PBEsol run on Sc2TiMnSi2 [#115], (001) surface, 14.1 Å thick finished: net magnetization = 0.2 μ_B/atom
rMS-RPBEl run on MnS2 [R-3m], sheet, 1 layer finished: net magnetization = 1.0 μ_B/atom
WC run on CoPt3 [#139] finished: net magnetization = 0.7 μ_B/atom; vs experiment: Co0.25Pt0.75 (Pm-3m): saturation moment per atom = 0.61 μB
r2SCAN+rVV10 run on Rb2LiCrBr6 [#164], (10-10) surface, 18.9 Å thick finished: net magnetization = 0.3 μ_B/atom
PBEsol run on Ti2TaNb8, (001) film, about 12 Å thick (on the ordered crystal's own axes), with V for the outermost Nb finished: net magnetization = 0.1 μ_B/atom
r2SCAN run on ordered CoIn0.2Al0.8 [#123], (110) surface, 4.0 Å thick finished: net magnetization = 0.6 μ_B/atom
r2SCAN run on α-MnO2, (110) surface, 20.6 Å thick (remark: not the ground state) finished: net magnetization = 1.0 μ_B/atom
r2SCAN run on Ru2Ir2Co5Pt [C2/m] finished: net magnetization = 1.2 μ_B/atom
PBEsol run on Co3Cu4Ni [Pm] finished: net magnetization = 0.7 μ_B/atom
MS0 run on Cr2As [#129], (100) surface, 8.7 Å thick (remark: doubtful) finished: net magnetization = 1.1 μ_B/atom
HSE12s run on Pt8Pd, (110) surface slab, ~12 Å slab cut parallel to {100} of the cubic parent structure, with Ni occupying the outermost Pt sites finished: net magnetization = 0.7 μ_B/atom
r2SCAN run on NiTi2O5 [#63], (001) surface, 14.8 Å thick finished: net magnetization = 0.2 μ_B/atom